Calculated properties

Compound & Symmetry & Case & Method & Remark & Result & measured \\
\hline
sodium nickelate & Cmcm & AFM, alternating (010) planes & DFT-LDA & - & max. atomic spin moment ms 0.682 μ_B & NaNiO2 (monoclinic Jahn-Teller distorted layered structure, C2/m): ordered moment 1 μB (powder, for Ni, neutron diffraction) \\
EuFe2Pt4Ga6 & Immm & - & PBE+U & - & max. atomic spin moment ms 6.710 μ_B & - \\
MgMn5S3Se3 & P3m1 & - & DFT (PBE) & - & max. atomic spin moment ms 4.226 μ_B & - \\
MnGeO4 & Cmmm & - & hybrid DFT (HSE06) & not the ground state & max. atomic spin moment ms 2.950 μ_B & - \\
Bi2FeScO6 & R3 & - & DFT (PBE) & - & max. atomic spin moment ms 3.951 μ_B & - \\
CuAlCr4S8 & F-43m & - & DFT (PBE) & - & max. atomic spin moment ms 2.689 μ_B & ordered moment 2.2 μB (for Cr, 2 K, powder neutron diffraction) \\
Fe2GeO5 & Cmc2_1 & - & PBE+U & - & max. atomic spin moment ms 4.240 μ_B & - \\
GdLaAg4Sn4 & P4mm & +2% (110) biaxial strain & DFT (PBEsol) & - & max. atomic spin moment ms 6.743 μ_B; strain energy Es 6.797 meV atom⁻¹; ⟨σ∥⟩ (tension positive) 2.415 GPa & - \\
K2NiGeO4 & Pc & - & DFT (r2SCAN) & - & max. atomic spin moment ms 1.670 μ_B & - \\
Fe3AlO6 & R3 & - & DFT (PBE) & - & max. atomic spin moment ms 3.773 μ_B & - \\
AuFeV2O7 & C2 & +0.5% (001) biaxial strain & DFT (PBE) & - & max. atomic spin moment ms 3.923 μ_B; strain energy Es 0.115 meV atom⁻¹; ⟨σ∥⟩ (tension positive) 0.518 GPa & - \\
Ba2LaRuO6 & C2/m & at 5 GPa & WC & - & max. atomic spin moment ms 1.510 μ_B & Ba2LaRuO6 (C2/m) at ambient pressure: ordered moment 1.96 μB (for Ru, give or take 0.1, by neutron diffraction) \\
Na2CoGeO4 & Pmn2_1 & AFM, alternating (001) planes & WC & - & max. atomic spin moment ms 2.314 μ_B & Na2CoGeO4 (phase not stated): ordered moment 3 μB (for Co, 1.2 K) \\
Na2MnO3 & C2/m & - & DFT (PBEsol) & not the ground state & max. atomic spin moment ms 2.491 μ_B & - \\
AgFeZrF7 & Cmcm & - & PBE+U & - & max. atomic spin moment ms 3.790 μ_B & - \\
antifluorite potassium hexachlororhenate(IV) & - & - & DFT (PBEsol) & not the ground state & max. atomic spin moment ms 1.755 μ_B & ordered moment 2.6 μB (for Re, 4.2 K) \\
TlMnGeO4 & Pnma & - & DFT (r2SCAN) & - & max. atomic spin moment ms 4.520 μ_B & - \\
perovskite thallium manganese fluoride & - & - & DFT-LDA & not the ground state & max. atomic spin moment ms 4.890 μ_B & ordered moment 4.9 μB (cubic perovskite, for Mn, 4.2 K, neutron diffraction) \\
WVO4 & Cmmm & - & DFT (PBE) & doubtful & max. atomic spin moment ms 1.674 μ_B & - \\
BaMnSb2 & I4/mmm & -1.5% uniaxial strain parallel to [110] & DFT (PBE) & - & max. atomic spin moment ms 3.755 μ_B; strain energy Es 1.495 meV atom⁻¹; uniaxial stress (+ tensile, − compressive) -0.983 GPa & BaMnSb2 (I4/mmm): ordered moment 3.95 μB (for Mn, at 4 K, by neutron diffraction, on a single crystal) \\
Li2MnS2O8 & P2_1/c & - & PBE+U & - & max. atomic spin moment ms 4.660 μ_B & ordered moment 4.59 μB (for Mn, 1.85 K, neutron powder diffraction) \\
Rb2KNiO3 & P21/c & - & DFT (r2SCAN) & - & max. atomic spin moment ms 1.830 μ_B & - \\
La2NiSiO6 & P-1 & - & DFT (PBE) & - & max. atomic spin moment ms 1.567 μ_B & - \\
MnP-type iron monophosphide & Pnma & +1.5% (001) biaxial strain & DFT (PBEsol) & - & max. atomic spin moment ms 0.601 μ_B; strain energy Es 6.370 meV atom⁻¹; ⟨σ∥⟩ (tension positive) 6.033 GPa & unstrained FeP (Pnma): ordered moment 0.46 μB (for Fe, 4.2 K, Fe I site) \\